DFT results

cubic BaSnO3 in Pm-3m by HSE06@PBE → theoretical bandgap energy 2.1 eV [measured: band gap = 2.95 eV (cubic perovskite, single crystal, optical transmission)]
GeSi2 in #156, (11-20) slab, d_slab = 5.9 Å, hydrogen termination by HSE06@PBE → theoretical bandgap energy 2.2 eV
HfSnO4 in #11, (010) slab, 6.9 Å slab by PBE0@PBE → theoretical bandgap energy 5.3 eV
Ga2AlP2As in P3m1, (11-20) surface, 5.9 Å film by HSE06@PBE → theoretical bandgap energy 1.1 eV
TaNbW2CN3 in #99 by PBE → theoretical bandgap energy 0.0 eV
CoNiAl2, slab cut parallel to the (110) plane, ~10 Å thick, outermost Al replaced by Cu by r2SCAN → theoretical bandgap energy 0.0 eV
nickel thiogallate in #164, 2D sheet, 2L by vdW-DF-cx (remark: doubtful: the smearing may have much effect on the result) → theoretical bandgap energy 0.0 eV [measured: bulk NiGa2S4 (P-3m1): band gap = 1.6 eV (0 K, indirect absorption edge against temperature)]
YCo2B2 in I4/mmm, (101) surface, 10.0 Å film by r2SCAN → theoretical bandgap energy 0.0 eV
SnSi5 in #44, (010) slab, d_slab = 11.9 Å, hydrogen termination by HSE06@PBE → theoretical bandgap energy 1.2 eV
wurtzite zinc monoxide by PBE+D3(BJ) → theoretical bandgap energy 0.8 eV [measured: band gap = 3.35 eV (300 K)]
SiGe4C3 in #215 by PBE0 → theoretical bandgap energy 1.1 eV
ordered Cd0.5Zn0.5O, slab cut parallel to the (11-20) plane, ca. 8 Å thick, in the ordered crystal's own setting, outermost Cd sites occupied by Hg by PBEsol → theoretical bandgap energy 1.0 eV
wurtzite gallium monoarsenide in #186 by HSE06@PBE → theoretical bandgap energy 1.2 eV [measured: GaAs (phase not stated): band gap = 1.4 eV (direct, absorption edge)]
rocksalt lithium fluoride, (110) slab, 7.2 Å slab by rSCAN → theoretical bandgap energy 6.8 eV [measured: bulk LiF (Fm-3m): band gap = 13.6 eV (direct, at zone centre)]
ZrRuNiSi2 in F222 by r2SCAN → theoretical bandgap energy 0.0 eV
layered alpha-lithium metaaluminate, (11-20) slab, 11.2 Å slab by PBEsol → theoretical bandgap energy 3.6 eV
Li2TaNbO6 in #148 by HSE06@PBE (remark: doubtful: the cells may differ in a second way, such as a distortion that only some of them made, so their differences needn't come from the stated change) → theoretical bandgap energy 4.8 eV
calcium difluoride in #26 by HSE06@PBE → theoretical bandgap energy 8.8 eV [measured: CaF2 (fluorite, Fm-3m): band gap = 12.0 eV]
GeSb2Se2Te2 in R3m, sheet, 2 layers by HSE06 → theoretical bandgap energy 0.3 eV
RuNiGe2 in #4, (001) slab, 9.5 Å slab by revPBE → theoretical bandgap energy 0.0 eV
SnPt2Se6 in #12 by PBE → theoretical bandgap energy 0.0 eV
MgPt2Al, slab cut parallel to the (001) plane, ≈10-Å-thick layer, indices in the ordered crystal's lattice basis by LDA+SOC → theoretical bandgap energy 0.0 eV
zincblende mercury(II) selenide, (110) slab, 17.4 Å slab by LDA (remark: doubtful: the gap is so narrow that the bands may be crossed or inverted) → theoretical bandgap energy 0.1 eV [measured: bulk HgSe (F-43m): band gap = 0.0 eV (zero-gap material)]
lead difluoride in #92 by HSE06@PBE → theoretical bandgap energy 5.5 eV [measured: PbF2 (phase not stated): band gap = 5.8 eV (300 K)]